Simulation summary

crystal & space group & lab value & method & bulk modulus B [GPa] \\
\hline
MnCo & P4/mmm & - & r2SCAN & 148 \\
ScPd4Au3 & I4/mmm & - & r2SCAN & 160 \\
Ag2HgSiTe4 & I-42m & - & r2SCAN+rVV10 & 48 \\
Dy$_3$Ag$_6$Sn$_5$ & Immm & - & r2SCAN+rVV10 & 87 \\
α-Cu$_3$V$_2$O$_8$ & - & bulk modulus = 52 GPa (high-pressure synchrotron X-ray diffraction) & r2SCAN+U+rVV10 & 82 \\
stannite Cu$_2$CdGeSe$_4$ & - & - & r2SCAN+rVV10 & 67 \\
SrGeO$_3$ & P$\bar{1}$ & SrGeO3 (Pm-3m): bulk modulus = 203 GPa (powder, synchrotron X-ray diffraction at 22-55 GPa) & r2SCAN & 67 \\
Zr$_2$Ni$_3$Al$_5$ & R3m & - & r2SCAN & 144 \\